First-principles data

Compound; Space group; Case; Functional; Volume [Å³/atom]; measured
Al3NiNb2; P63/mmc, #194; -1.2% biaxial strain in the (10-10) plane; MACE-MPA-0 (machine-learned potential); 15; -
Ni3Sn; Fm-3m; -; r2SCAN; 13; volume = 13.37 Å³/atom (diffraction)
YInS2; Cmme, #67; -; PET-MAD-S 1.6 (machine-learned potential); 23; -
CdZnPd8Mg6; Cmmm, #65; -; PBEsol; 15; -
CuAu-I-type NiMn; -; -; r2SCAN; 12; volume = 11.89 Å³/atom (diffraction)
Ni2Ir2Ru3; R-3m, #166; -1% biaxial strain in the (10-10) plane; r2SCAN; 13; -
GeH8; I-4m2, #119; at 1 GPa; vdW-DF; 11; -
C4H6N2S2Sn; Pmmn, #59; at 1 GPa; SevenNet-0+D3(BJ) (machine-learned potential); 12; C4H6N2S2Sn (Pmmn) at ambient pressure: volume = 13.92 Å³/atom (174 K, diffraction)
CuK2C2O6; Fdd2, #43; at 6 GPa; HSE06; 12; CuK2C2O6 (Fdd2) at ambient pressure: volume = 14.11 Å³/atom (diffraction)
InAlGa2Mn2; Cm, #8; -; PET-OMat-S (machine-learned potential); 17; -
Sc2NiCu2; I4/mmm; -; vdW-DF3-opt2; 15; -
TaO2; P21/c, #14; -; r2SCAN; 12; TaO2 (I41/a): volume = 11.31 Å³/atom (diffraction)